Simulation summary

Calculations on monoclinic Mn$_2$(CO$_3$)(SeO$_3$) [P2$_1$/m] with r2SCAN+U yield a net magnetic moment μ of 0.0 μ_B/atom.

Calculations on tetragonal Li$_4$Ga [I4/m] with DFT (PBE) yield a density ρ of 1.95 g/cm³, a decomposition energy ΔE$_d$ (compound minus competing phases) of 4 meV per atom, a cohesion energy of 2.00 eV/atom and a DOS at E$_F$ of 0.34 per eV per atom.

With DFT (PBE), we obtain for orthorhombic Rb$_2$TiTe$_3$ [Cmcm] an E$_f$ of -0.9 eV/atom.

Calculations on Mg4Ni2GeO8 [I4/mmm] with a study of an altermagnet's splitting in HSE06 (with r2SCAN+U's k-mesh correction) (remark: from a coarse k-mesh) yield a HSE06-calculated average altermagnetic (AM) splitting of opposite-spin bands of 0.063 eV.

Calculations on orthorhombic Ru$_3$As$_4$Te$_2$ [Pnnm] with r2SCAN+rVV10 yield an E$_f$ of -0.4 eV/atom.

Calculations on tetragonal La$_2$CrMoO$_6$ [I4/m] with DFT (PBE) yield a maximum magnetic moment on an individual atom of 2.07 μ_B and a spontaneous magnetization of 0.00 T.

Calculations on orthorhombic CsFeO$_2$ [P2$_1$2$_1$2$_1$] with r2SCAN meta-GGA yield an E$_f$ of -1.8 eV/atom.

Calculations on orthorhombic chromium vanadate (CrVO$_4$) [Pnma] with r2SCAN+U yield a density ρ of 4.01 g/cm³ and a decomposition energy ΔE$_d$ (compound minus competing phases) of -1 meV per atom.

With r2SCAN+rVV10, we obtain for orthorhombic KAgMn$_3$Se$_4$ [Cmm2] an average volume per atom of 27 A^3/atom.

Experiment gives SiH (P-3m1) a volume of 17.15 Å³/atom (diffraction). With r2SCAN meta-GGA, we obtain for silicane (SiH) [P-3m1] an average volume per atom of 17 A^3/atom.

With r2SCAN+rVV10, we obtain for KLiF2 [Cmce] an E$_f$ of -3.1 eV/atom.

Calculations on trigonal IrAsI [P$\bar{3}$m1] with HSE06 hybrid DFT yield a theoretical minimum direct energy gap of 1.84 eV.

Calculations on hexagonal V$_2$Mn$_2$AlC$_3$ [P6$_3$/mmc] with DFT (PBEsol) yield a maximum magnetic moment on an individual atom of 1.10 μ_B, a spontaneous magnetization of 0.00 T, a Fermi-level spin polarization magnitude of 0.0 % and an energy by which FM order is favored over the best competing order of -44 meV per magnetic atom.

With r2SCAN meta-GGA, we obtain for orthorhombic Ca$_2$ZnSi$_3$ [Fmmm] a density ρ of 3.08 g/cm³, a decomposition energy ΔE$_d$ (compound minus competing phases) of -18 meV per atom, a cohesion energy of 3.77 eV/atom and a DOS at E$_F$ of 0.34 per eV per atom.

With optB86b-vdW, we obtain for monoclinic PNH$_3$I$_3$ [Cm] an average volume per atom of 22 A^3/atom.

Calculations on rhombohedral CaNiPd$_3$O$_8$ [R$\bar{3}$m] with r2SCAN+U yield a maximum spin polarization of the current over all directions of 0.0 %, a largest altermagnetic band splitting of 0.00 eV and a mean altermagnetic spin-splitting energy ⟨ΔE⟩ of 0.000 eV.

With r2SCAN+U, we obtain for orthorhombic Ni$_9$O$_{10}$ [Cmmm] a maximum magnetic moment on an individual atom of 1.69 μ_B, a spontaneous magnetization of 0.00 T, a Fermi-level spin polarization magnitude of 0.0 % and an energy by which FM order is favored over the best competing order of -47 meV per magnetic atom.

With r2SCAN+rVV10, we obtain for monoclinic Na$_4$CrO$_2$F$_3$ [C2/m] an E$_f$ of -2.7 eV/atom.

Calculations on triclinic Sr$_2$La$_2$Lu$_4$O$_{11}$ [P1] with r2SCAN+rVV10 yield a net magnetic moment μ of 0.0 μ_B/atom.

Experimentally, BaTiO3 (P4mm) has a formation enthalpy of -1659.8 kJ/mol (298 K). Calculations on hexagonal barium titanate (BaTiO$_3$) [P6$_3$/mmc] with r2SCAN meta-GGA yield an E$_f$ of -3.4 eV/atom.

With HSE06 hybrid DFT, we obtain for Cu4SiP8 [I41/a] a net magnetic moment μ of 0.0 μ_B/atom.

With r2SCAN+U, we obtain for cubic Cs$_2$MgMnF$_6$ [Fm$\bar{3}$m] an average volume per atom of 15 A^3/atom.

Calculations on Cu₂CoSiS₄ [I4̄2m, tetragonal] with r2SCAN meta-GGA yield an E$_f$ of -0.6 eV/atom.

With r2SCAN meta-GGA, we obtain for tetragonal GdFe$_2$Co$_4$Si$_2$ [P4/mmm] a K$_0$ of 156 GPa.